Simulation summary

- LaYO3 [P3m1], (11-20) surface, 5.7 Å film: PBEsol calculated E_gap 2.53 eV
- 2H-stannic sulfide, 2D form, 1-layer: PBE+D3(BJ) calculated E_gap 1.52 eV; vs measured: SnS2 (P-3m1): band gap = 2.27 eV (monolayer)
- bcc Fe [Im-3m], (001) surface, 15.6 Å film: PBE calculated E_gap 0.00 eV; vs measured: bulk Fe (Im-3m): band gap = 0 eV (a metal, no gap)
- ferroelectric LiNbO3 [R3c], (11-20) surface, 10.3 Å film: PBE calculated E_gap 3.10 eV; vs measured: bulk LiNbO3 (R3c): optical gap = 3.8 eV (optical absorption)